## IrMg₂H₃ (#65)
r2SCAN meta-GGA results
volume: 11.1 Å³ per atom

## Sr2RuH6 (Fm-3m), window: 1600 2800
r2SCAN meta-GGA results
strongest Raman line between 1600 and 2800 cm⁻¹: 1786 cm⁻¹
scattering efficiency of the strongest Raman line between 1600 and 2800 cm⁻¹: 323.9 10⁻⁹ per cm and steradian
scattering efficiency of all the Raman lines between 1600 and 2800 cm⁻¹, longitudinal ones aside: 325.6 10⁻⁹ per cm and steradian
share of the strongest Raman line between 1600 and 2800 cm⁻¹ in the area of all above 50 cm⁻¹, longitudinal ones aside: 30 %
highest vibration at Γ, without the longitudinal shift: 1786 cm⁻¹

## Zr₃Al₄Zn₃N₁₀ (#160), gap: HSE06, wavelength: 589, thickness: 500
r²SCAN with independent particles and HSE06's gap, at long wavelengths results
long-wave refractive index by independent particles: 2.45
long-wave birefringence by independent particles: 0.078

## CrB-type nickel monoboride
r2SCAN meta-GGA results
lowest plasma frequency of any direction: 4.30 eV
highest plasma frequency of any direction: 5.72 eV
root-mean-square Fermi velocity: 5.47 10⁵ m/s
resistivity times mean free path: 10.9 10⁻¹⁶ Ω m²
resistivity times mean free path, along the best axis: 8.7 10⁻¹⁶ Ω m²
resistivity times mean free path, along the worst axis: 14.3 10⁻¹⁶ Ω m²

## RbKGe2Cl6 (P21/m)
r²SCAN+rVV10 results
highest vibration at Γ, without the longitudinal shift: 332 cm⁻¹
strongest Raman line between 120 and 400 cm⁻¹: 248 cm⁻¹
scattering efficiency of the strongest Raman line between 120 and 400 cm⁻¹: 539.6 10⁻⁹ per cm and steradian
scattering efficiency of all the Raman lines between 120 and 400 cm⁻¹, longitudinal ones aside: 979.7 10⁻⁹ per cm and steradian
share of the strongest Raman line between 120 and 400 cm⁻¹ in the spectrum's area: 50 %

## NiScSi₃ (#65)
r²SCAN+rVV10 results
formation energy: -0.66 eV per atom

## Sr₃KF₆ (#166)
r²SCAN, from the optical spectrum results
plasma energy of the free electrons: 2.00 eV

## Ir₂KAs₂ (#139)
DFT (PBEsol) results
logarithmic mean energy of the phonons that couple: 12.5 meV
product of λ and the phonons' mean square energy: 80 meV²

## CrLi₂O₂F (#194)
r²SCAN+U results
largest atomic moment: 2.40 μB
magnetisation: 0.00 T
lead of parallel spins over the best other order: -54 meV per magnetic atom

## NbCuS₂ (#62)
r2SCAN meta-GGA results
volume: 16.6 Å³ per atom

## CdLiRbO₂ (#12)
r2SCAN meta-GGA results
density: 4.85 g/cm³
energy above competing phases: 0 meV/atom
cohesive energy: 3.29 eV/atom

## HfHg₂Cl₆ (#149)
r²SCAN+rVV10 results
density: 4.55 g/cm³
energy above competing phases: 81 meV/atom
cohesive energy: 3.23 eV/atom

## Hg₃Na (#194)
DFT (PBEsol) results
formation energy: -0.21 eV per atom

## Al₂Hf₃ (#136)
r2SCAN meta-GGA results
formation energy: -0.38 eV per atom

## ReNb₃ (#123)
DFT (PBEsol) results
formation energy: -0.18 eV per atom

## ZnCsPSe₄ (#23)
HSE06 hybrid DFT results
calculated least direct gap: 2.86 eV

## MgPt3 (Pm-3m)
r2SCAN meta-GGA results
formation energy: -0.62 eV per atom
lab value: formation enthalpy = -178 kJ/mol (at 298 K, by solution calorimetry)

## BeLi₆O₄ (#115)
r2SCAN meta-GGA results
volume: 7.6 Å³ per atom

## chalcopyrite copper iron diselenide
r²SCAN+rVV10 results
density: 5.53 g/cm³
cohesive energy: 3.95 eV/atom
lab value: density = 5.45 g/cm³ (eskebornite, X-ray density)

## Pb₅TaHfTe (#129)
r²SCAN+rVV10 results
formation energy: -0.08 eV per atom

## ZnNiLi (#44)
DFT (PBEsol) results
resistivity at 300 K of a square wire 8 nm wide: 17.5 μΩ cm

## ullmannite-type IrSbSe
r²SCAN+rVV10 results
density: 10.91 g/cm³
cohesive energy: 4.92 eV/atom
lab value: density = 11.04 g/cm³ (pyrite type, 298 K, ordered, X-ray density)

## ThLuB₄ (#191)
DFT (PBEsol) results
density: 10.40 g/cm³
states at Fermi level: 0.26 per eV per atom

## SrCaPd (Pnma)
DFT (PBE) results
calculated band gap: 0.00 eV